Task: estimate the PET-MAD-S 1.6 (machine-learned potential) result for rhombohedral Sb2Se3 in R-3c.
Answer: cell volume per atom 30.2 Å³/atom
Experiment gives Sb2Se3 (Pnma) a volume of 26.92 Å³/atom (diffraction).

Task: estimate the PET-MAD-S 1.6 (machine-learned potential) result for cubic intermetallic LiZrPtGa in F-43m.
Answer: cell volume per atom 15.8 Å³/atom